Within PBEsol, Ca2Zn7Al [P-4m2] is found to have a density of states within about 0.4 eV of the Fermi level of 0.464 states/eV per atom.
Measurements on HgTe (F-43m) find a volume of 33.50 Å³/atom (diffraction). rock-salt HgTe [Fm-3m] was studied in PBEsol, where its volume equals 27.0 Å³ per atom.
A neutral Al vacancy (site 3 of 3) in CuAl5 [P-6m2] (24-atom cell) was studied in LAK, where its density of states within about 0.4 eV of the Fermi level equals 0.376 states/eV per atom.
a Sr2SnS3(001) slab [C2/c] (d_slab = 4.0 Å) was studied in r2SCAN, where its computed band gap equals 1.08 eV.
a ZrTiTe3(010) slab [P21/m] (d_slab = 7.6 Å) was studied in r2SCAN, where its electron affinity equals 4.58 eV.
ScGeNbO6 [P42nm] was studied in MACE-MPA-0 (machine-learned potential), where its shear modulus (Hill average) equals 91.17 GPa, its Young's modulus (Hill average) equals 233.8 GPa, its elastic constant C11 equals 234.1 GPa, its elastic constant C12 equals 146.8 GPa, its elastic constant C13 equals 122.3 GPa and its elastic constant C33 equals 386.4 GPa.
Within PBEsol, the (001) surface of BaHfS3 [Pnma] (10.4 Å film) (remark: doubtful: the cells may differ in a second way, such as a distortion that only some of them made, so their differences needn't come from the stated change) is found to have a surface energy of 0.66 J/m².
a LaIrO4(001) slab [P21/c] (d_slab = 7.4 Å) was studied in r2SCAN+rVV10, where its work function equals 4.56 eV.
Within PBEsol, HfVGe [P4/nmm] is found to have a density of states within about 0.2 eV of the Fermi level of 0.413 states/eV per atom.
Germanium incorporated on the indium sublattice (11-fold site) in SrAg6In4 [P3] (substituted fraction x = 1/12) was studied in HSE06, where its substitution energy equals 0.48 eV.
an Au3Ag(100) slab [I4/mmm] (d_slab = 4.1 Å) was studied in mBEEF (remark: doubtful: it includes the strain energy of another functional's geometry), where its surface energy equals 0.89 J/m².
A neutral Ti-on-Si antisite (next to 6 Mo) in Ti2MoC2Si [P-6m2] (48-atom cell, from the pure elements) was studied in PBEsol, where its defect formation energy equals 0.26 eV.
A neutral gallium antisite on the indium site (site 2 of 2) in InGaSb2 [R3m] (32-atom simulation cell, with respect to the elemental phases) was studied in r2SCAN, where its defect formation energy equals -0.01 eV.
a La2IrRhB2N2(001) slab [P-4m2] (d_slab = 22.5 Å) was studied in rev-vdW-DF2, where its work function equals 2.36 eV.
Aluminum incorporated on the arsenic sublattice (site 2 of 2) in Ca8As5S [I-4] (substituted fraction x = 1/10) was studied in HSE06, where its density of states within about 0.4 eV of the Fermi level equals 0.013 states/eV per atom.
Within PBEsol, lanthanum incorporated on the yttrium sublattice in Y2CuSe [R-3m] (substituted fraction x = 1/14) is found to have a density of states within about 0.4 eV of the Fermi level of 0.736 states/eV per atom.
LaGd3Cd12 [P-6m2] was studied in MACE-MPA-0 (machine-learned potential), where its shear modulus (Hill average) equals 8.72 GPa, its Young's modulus (Hill average) equals 24.52 GPa, its highest zone-centre vibration of the computed cell equals 128.8 cm⁻¹, its energy of mixing from GdCd3 and LaCd3 in the P63/mmc structure equals 4.396 meV/atom and its Poisson's ratio (Hill average) equals 0.406.
Sb substituting for Ag in Ag2HgSnSe4 [Pmn21] (1 in 8) was studied in TM (remark: doubtful: it includes the strain energy of another functional's geometry), where its substitution energy equals 0.56 eV.
Within PBEsol, ZrCrGe [P-62m] is found to have a bulk modulus of 149 GPa.
Within HSE06, zinc incorporated on the platinum sublattice in Pt6Pd2B [Fm-3m] (substituted fraction x = 1/24) (remark: doubtful: it includes the strain energy of another functional's geometry) is found to have a substitution energy of -1.60 eV.
a Ca2RuZn6(0001) slab [P-3m1] (d_slab = 17.4 Å) was studied in HISS (remark: doubtful: it includes the strain energy of another functional's geometry), where its surface energy equals 0.74 J/m².
Within PBEsol, SrAuP [Immm] is found to have a volume of 22.5 Å³ per atom.
Within SCAN+rVV10, Y6FeTe2 [P-62m] is found to have a density of states within about 0.4 eV of the Fermi level of 0.859 states/eV per atom, a spin polarisation near the Fermi level of 9.41 % and a largest spin moment on one atom of 2.525 μB.
Within HSE06, the (110) surface of MnCoPtGa [F-43m] (8.4 Å film) is found to have a work function of 4.70 eV.